compound, symmetry, case, method, remark, computed VBM–CBM gap [eV], measured
Cs2NiPo2, "Immm, #71", "(100) face, 7.9 Å thick film", r2SCAN, -, 0.0, -
bcc Au, -, "(311) face, 6.4 Å thick film", HISS, -, 0.0, "bulk Au (Fm-3m): band gap = 0 eV (a metal, no gap)"
Cs2As2P, "Fmmm, #69", -, vdW-DF3-opt1, -, 0.4, -
Cr2O3, "Immm, #71", -, r2SCAN, not the ground state, 1.0, Cr2O3 (R-3c): band gap = 3.4 eV